{"compound": "rhombohedral C3H12AlN", "space_group": "R3m, #160", "system": "at 1 GPa", "method": "optB88-vdW", "remark": "doubtful", "me* [mₑ]": 1.78}
{"compound": "triclinic ZnGa3AsTe4", "space_group": "P1, #1", "system": "with the lattice vectors of ZnIn3AsTe4", "method": "PBEsol", "me* [mₑ]": 0.07}
{"compound": "monoclinic C3H5AuClN", "space_group": "P2_1/m, #11", "system": "at 2 GPa", "method": "GW (G0W0 from HSE06)", "calculated bandgap energy [eV]": 5.37}
{"compound": "tetragonal HfPt2Ni", "space_group": "I4/mmm, #139", "method": "PBEsol", "bulk modulus B0 [GPa]": 236}
{"compound": "triclinic Cd2GeSiAs4", "space_group": "P1, #1", "system": "with the lattice vectors of Hg2GeSiAs4", "method": "HSE06", "calculated bandgap energy [eV]": 0.00}
{"compound": "tetragonal SrNiGe3", "space_group": "I4mm, #107", "method": "r²SCAN", "electronic density of states near the Fermi level (within about 0.2 eV) [states/eV per atom]": 0.340}
{"compound": "Y2FeC", "space_group": "Immm", "system": "+1% biaxial strain in the (001) plane, other dimensions held", "method": "r²SCAN", "electronic density of states near the Fermi level (within about 0.2 eV) [states/eV per atom]": 0.472, "average electron speed at the Fermi level [10⁵ m/s]": 3.349, "spin polarisation of the electronic states near the Fermi level [%]": -11.75, "largest single-site spin moment (m_max) [μ_B]": 1.883}
{"compound": "orthorhombic K3TaSeTe3", "space_group": "Cmc2_1, #36", "system": "Cm-ordered, unlike-pair fraction 39%", "method": "HSE06", "density [g/cc]": 4.066, "average nearest-neighbor distance [Å]": 2.852, "length of lattice vector a [Å]": 12.87, "b-axis length [Å]": 11.16, "length of lattice vector c [Å]": 8.643}
{"compound": "defect chalcopyrite CdAl2Se4", "space_group": "I-4", "system": "+0.8% biaxial strain in the (001) plane", "method": "LDA", "remark": "doubtful", "hole effective mass mh* harmonically averaged over directions [mₑ]": 0.375}
{"compound": "beta-silver bismuth selenide", "system": "at 6 GPa", "method": "HSE06", "calculated lowest direct band-gap energy E_dir [eV]": 1.409, "50th-percentile optical transition energy [eV]": 3.184}
{"compound": "TiSi2-type titanium digermanide", "system": "+1% (010) biaxial strain, out-of-plane dimension fixed", "method": "WC", "electronic density of states near the Fermi level (within about 0.2 eV) [states/eV per atom]": 0.381}
{"compound": "monoclinic NiPtGe2", "space_group": "P2_1/m, #11", "method": "PBEsol", "mean atomic volume [A^3/atom]": 14.3}
{"compound": "cubic double perovskite barium gadolinium niobate", "method": "r²SCAN", "mean atomic volume [A^3/atom]": 15.5, "observed": "Ba2GdNbO6 (I4/m): volume 15.33 Å³/atom (diffraction)"}
{"compound": "tetragonal TaPd6Zn", "space_group": "P4/mmm, #123", "method": "HSE06", "mean atomic volume [A^3/atom]": 14.9}
{"compound": "orthorhombic Ga2AlAs3", "space_group": "F222, #22", "method": "PBEsol", "calculated bandgap energy [eV]": 0.00}
{"compound": "tetragonal PbHg4Te5", "space_group": "I-4m2, #119", "method": "HSE06", "calculated bandgap energy [eV]": 0.55}
{"compound": "tetragonal Au5Al2", "space_group": "I4/mmm, #139", "system": "at 2.5 GPa", "method": "PBEsol", "mean atomic volume [A^3/atom]": 16.1}
{"compound": "orthorhombic Co3Pt2PdNi2", "space_group": "Pmmm, #47", "system": "uniaxially strained by +1.2% along [001]", "method": "PBEsol", "electronic density of states near the Fermi level (within about 0.2 eV) [states/eV per atom]": 1.200, "spin polarisation of the electronic states near the Fermi level [%]": -66.84, "largest single-site spin moment (m_max) [μ_B]": 1.845, "E_strain [meV atom⁻¹]": 1.130, "applied uniaxial stress (σ > 0 for tension) [GPa]": 2.457}
{"compound": "cubic Pb3WO6", "space_group": "Fm-3m, #225", "system": "at 3 GPa", "method": "PET-MAD-S 1.6 (machine-learned potential)", "mean atomic volume [A^3/atom]": 15.4}
{"compound": "rhombohedral MgSc2S4 (magnesium scandium sulfide)", "space_group": "R-3m, #166", "method": "HSE06+D3(BJ)", "me* [mₑ]": 1.56}
{"compound": "cubic Mn7Ru", "space_group": "Im-3m, #229", "method": "MACE-MPA-0 (machine-learned potential)", "E_f [eV per atom]": 0.04}
{"compound": "orthorhombic Sc7Ni2Te2", "space_group": "Imm2, #44", "system": "uniaxially strained by +1.5% along [100]", "method": "SevenNet-l3i5 (machine-learned potential)", "E_strain [meV atom⁻¹]": 0.672, "applied uniaxial stress (σ > 0 for tension) [GPa]": 0.655}
{"compound": "monoclinic ordered Ta1.5Nb0.5O5", "space_group": "Cm, #8", "system": "(001)-plane biaxial strain: +1.6%", "method": "PBEsol", "calculated bandgap energy [eV]": 1.75}
{"compound": "orthorhombic GeTe (germanium monotelluride)", "space_group": "Pmma, #51", "method": "LDA", "E_f [eV per atom]": 0.08, "observed": "GeTe (R3m): formation enthalpy -49.5 kJ/mol, or -0.2565 eV/atom (powder, 298 K)"}